First-principles data

Formula	Space group	Case	experimental value	Functional	Remark	Result
Mo6AgPt	Pm-3	-	-	EAM (force field)	-	lowest zone-centre optic mode frequency (negative when imaginary) 100.1 cm-1
LiNbO3 (lithium metaniobate)	Cc	at 12 GPa	LiNbO3 (R3c) at ambient pressure: volume 10.62 Å³/atom (diffraction)	PET-OMat-S (machine-learned potential)	-	volume 10.1 Å³/atom
TiCuRu2	R3m	-	-	DFT (PBEsol)	-	volume 13.6 Å³/atom
LaScAl2O6	I-42m	-	-	MACE-MPA-0 (machine-learned potential)	without LO-TO splitting	highest optical phonon frequency at Γ 748 cm-1
magnetite (Fe3O4)	Fd-3m	at 8 GPa	Fe3O4 (Fd-3m) at ambient pressure: volume 10.60 Å³/atom (298 K, diffraction)	DFT (PBEsol)	-	volume 9.7 Å³/atom
ordered In0.5Ga0.5P	P3m1	P3m1 order with 50% unlike pairs	-	PET-MAD-S 1.6 (machine-learned potential)	-	volume 22.9 Å³/atom
ordered Sn0.5Si0.5C	P-6m2	-	-	rSCAN	-	me* 0.33 m_e
H4NF-I	-	-	-	DFT (PBEsol)	doubtful	orientationally averaged effective hole mass (harmonic average) 6.141 m_e
InBiPBr	-	sheet, +4% biaxial strain in its plane	-	DFT (LDA)	doubtful	ionization potential (IP) 5.38 eV
H4MnO2BrCl	Cm	-	-	DFT (r2SCAN)	-	max. atomic spin moment ms 4.561 Bohr magnetons
anatase-type zirconium(IV) oxide	-	+1.5% uniaxial strain along [001]	unstrained ZrO2 (phase not stated): band gap 5.6 eV (nominal reported gap)	DFT (PBEsol)	-	computed energy band gap 3.97 eV
Zr2Ta3N5	R-3m	-	-	DFT (PBEsol)	doubtful	mean density of states in a window of roughly ±0.2 eV centred on EF 0.429 states/eV per atom
Pb3Ti2O7	I4/mmm	-	-	SevenNet-l3i5 (machine-learned potential)	-	volume 13.7 Å³/atom
YScGaN3	P3m1	on the lattice of YScInN3	-	hybrid DFT (HSE06)	-	computed energy band gap 1.98 eV
Ba2SrTi3O9	P3m1	-	-	DFT (PBE)	-	lowest zone-centre optic mode frequency (negative when imaginary) 92.15 cm-1; mean high-frequency relative permittivity 5.654; static refractive index n(0) averaged over directions 2.378; birefringence (ne − no) -0.123
CdZrO2Br2	P4mm	-	-	DFT (LDA)	-	me* 0.39 m_e